{"formula": "(01-11) BSF surface", "sg": "#158", "xc": "r2SCAN+rVV10", "remark": "may be polar", "surface energy σ [J/m²]": 0.8}
{"formula": "Nb3MoTe2", "sg": "P4mm", "xc": "r2SCAN+rVV10", "ρ_calc [g cm⁻³]": 8.22, "decomposition energy (negative if stable) [meV per atom]": 110, "cohesion energy [eV per atom]": 5.50, "density of states at the Fermi level [per eV per atom]": 1.02}
{"formula": "Ti21W2O48", "sg": "#25", "xc": "r2SCAN+U", "ρ_calc [g cm⁻³]": 4.68, "decomposition energy (negative if stable) [meV per atom]": 48}
{"formula": "(0001) LaAl3 surface", "sg": "#194", "xc": "r²SCAN", "workfunction [eV]": 2.7}
{"formula": "TaSbO4", "sg": "#33", "xc": "r²SCAN", "ρ_calc [g cm⁻³]": 7.48, "decomposition energy (negative if stable) [meV per atom]": -37, "cohesion energy [eV per atom]": 6.03, "measured": "density = 7.5 g/cm³ (stibiotantalite)"}
{"formula": "(111) Ti3Ta2Re4Pd surface", "sg": "#123", "xc": "r²SCAN", "surface energy σ [J/m²]": 3.1}
{"formula": "FeCu2Al2", "sg": "#139", "case": "nonmagnetic calculation", "xc": "r²SCAN", "average volume per atom [Å3/atom]": 12}
{"formula": "SnTe", "sg": "#87", "xc": "r2SCAN+rVV10", "Wulff-shape surface energy Σγ_hkl A_hkl/ΣA_hkl [J/m²]": 0.26, "flatness of the equilibrium crystal shape": 1, "elongation of the equilibrium crystal shape": 1.93, "ECS sphericity": 0.83, "5 nm particle formation energy [eV per atom]": -0.138}
{"formula": "SnF3", "sg": "#15", "xc": "r²SCAN", "formation energy [eV per atom]": -2.6}
{"formula": "(112) Sr2Pt5B2 surface", "sg": "#123", "xc": "LDA", "remark": "perhaps lowered by a distortion", "surface energy σ [J/m²]": 1.1}
{"formula": "PdTiCl6", "sg": "#43", "xc": "r²SCAN", "shear modulus [GPa]": 5, "Young's modulus [GPa]": 12}
{"formula": "Hf5Co2Ni10", "sg": "#44", "xc": "r²SCAN", "calculated band gap [eV]": 0.0}
{"formula": "K2AgAl13Te20", "sg": "#1", "xc": "r2SCAN+rVV10", "calculated Eg (direct) [eV]": 1.54}
{"formula": "LiSc5Al2", "sg": "P4/mmm", "xc": "r²SCAN", "average volume per atom [Å3/atom]": 21}
{"formula": "B17PN18", "sg": "#156", "xc": "r²SCAN", "electronic dielectric permittivity εel (r2SCAN meta-GGA)": 3.63}
{"formula": "L12 FePd3", "sg": "Pm-3m", "xc": "r²SCAN", "B0 [GPa]": 187, "measured": "bulk modulus = 183 GPa (atomically ordered cubic (Cu3Au type), high-pressure powder neutron diffraction)"}